DFT results

Calculations on the (100) surface plane of bismuth(III) fluoride (BiF3) in Pnma (9.8 Å film) with DFT (PBEsol) yield a theoretical smallest direct gap of 4.389 eV.

With HSE06+D3, we obtain for a two-dimensional structure of Sb2SSe2 in R3m (1 layer) a theoretical smallest direct gap of 1.410 eV and a hole effective mass mh* harmonically averaged over directions of 0.633 m0. In experiments on Sb2SSe2 (alloy, Pnma), the band gap is 1.25 eV (nanostructure, optical absorption).

With r²SCAN+SOC, we obtain for Ga3In2As3Sb2 in Imm2 (remark: doubtful: the gap is so narrow that the bands may be crossed or inverted) a theoretical smallest direct gap of 0.070 eV.

Calculations on the (010) surface of SnPtO4 in Cmmm (9.9 Å film) with HSE06 hybrid DFT yield a theoretical smallest direct gap of 0.586 eV.

Calculations on the (010) surface plane of SnHgAg2S3Te in Cm (16.3 Å film) with HISS yield a theoretical smallest direct gap of 1.891 eV.

Calculations on the (001) surface of Na2ThAg2Se4 in C2/m (13.9 Å film) with DFT (PBEsol) yield a theoretical smallest direct gap of 1.195 eV.

Calculations on the (100) surface plane of AlGaIn2Te4 in I-42m (8.3 Å film) with HSE06 hybrid DFT yield a theoretical smallest direct gap of 1.059 eV.

Calculations on the (010) surface plane of Hg3Cd2STe4 in Cm (9.0 Å film) with HSE06 hybrid DFT yield a theoretical smallest direct gap of 1.697 eV.

With HSE06 hybrid DFT, we obtain for the (100) surface plane of Pb2AgClBr4 in C2/m (5.9 Å film) a theoretical smallest direct gap of 3.046 eV.

Calculations on the (11-20) surface plane of Al3In2P5 in R3m (4.0 Å film) with HSE06 hybrid DFT yield a theoretical smallest direct gap of 2.944 eV.

Calculations on ZnLaPO in P4/nmm with HSE06 hybrid DFT yield a theoretical smallest direct gap of 1.478 eV. Experimentally, it has a band gap of 1.5 eV (approximate).

Calculations on a two-dimensional structure of Zr3S2Se4 in C2/m (2 layers) with r²SCAN+D3(BJ) yield a theoretical smallest direct gap of 1.015 eV.

Calculations on the (10-10) surface of β-SrCN2 in R-3m (6.8 Å film) with HISS yield a theoretical smallest direct gap of 3.289 eV.

With r2SCAN meta-GGA, we obtain for the (101) surface plane of germanium (Ge) in P42/mnm (9.7 Å film, hydrogen-capped) a theoretical smallest direct gap of 1.906 eV.

Calculations on silver tetrachloroaurate (AgAuCl4) in C2/c with HSE06+D3 yield a theoretical smallest direct gap of 2.139 eV.

Calculations on a two-dimensional structure of TlCaI3 in P21/m (2 layers) with HSE06 hybrid DFT yield a theoretical smallest direct gap of 4.027 eV and a hole effective mass mh* harmonically averaged over directions of 1.312 m0.

With HSE06 hybrid DFT, we obtain for the (100) surface plane of AgLiSO4 in I-4 (5.1 Å film) a theoretical smallest direct gap of 4.749 eV.

With HSE06 hybrid DFT, we obtain for the (010) surface plane of alpha-osmium tetraphosphide in P21/c (9.3 Å film) a theoretical smallest direct gap of 1.011 eV. Experiment gives bulk OsP4 (h, triclinic, P-1) a band gap of 0.6 eV (powder, 450 to 500 K, thermal gap, twice the resistivity activation energy, resistivity vs temperature).

With HLE17, we obtain for SnZrS4 in Pmc21 a theoretical smallest direct gap of 1.099 eV.

With DFT (PBEsol), we obtain for the (100) surface plane of PtNa2Te2 in Cmc21 (7.8 Å film) a theoretical smallest direct gap of 1.045 eV.

Calculations on the (11-20) surface plane of ZnLiNaTe2 in P3m1 (11.0 Å film) with r2SCAN meta-GGA yield a theoretical smallest direct gap of 2.143 eV.

Calculations on the (11-20) surface of Ga2AlBAs4 in R3m (9.6 Å film) with sX-LDA yield a theoretical smallest direct gap of 1.210 eV.

With HSE06 hybrid DFT, we obtain for the (010) surface plane of Ag2SiSe3 in P21/c (3.4 Å film) a theoretical smallest direct gap of 2.776 eV.

Calculations on the (100) surface plane of lead disulfide (PbS2) in Pnnm (10.8 Å film) with WC yield a theoretical smallest direct gap of 0.554 eV.

Calculations on calcium zirconium trioxide (CaZrO3) in R-3 with HSE12s yield a theoretical smallest direct gap of 6.913 eV.

Calculations on Al5As3Sb2 in R3m with r²SCAN+SOC yield a theoretical smallest direct gap of 0.900 eV.

With HSE06 hybrid DFT, we obtain for LuCa2SbO6 in R-3 a theoretical smallest direct gap of 5.901 eV.

Calculations on InAg2ScO4 in P-3m1 with HSE12s yield a theoretical smallest direct gap of 3.457 eV.

With HSE12s, we obtain for the (10-11) surface of Sn3Sb2Se6 in P-31m (9.3 Å film) a theoretical smallest direct gap of 0.977 eV.

With GLLB-SC, we obtain for AlGa4As5 in I-4 a theoretical smallest direct gap of 1.371 eV. Experiment gives Al0.2Ga0.8As (alloy, F-43m) a band gap of 1.76 eV (film, low temperature, -400 mV bias, photocurrent onset).

With HSE06 hybrid DFT, we obtain for the (10-10) surface plane of BiLa3Se2 in P-3m1 (7.6 Å film) (remark: doubtful: the gap is so narrow that the bands may be crossed or inverted) a theoretical smallest direct gap of 0.065 eV.

Calculations on a two-dimensional structure of GST-124 (GeSb2Te4) in Pbam (2 layers) with rev-vdW-DF2 yield a theoretical smallest direct gap of 0.693 eV.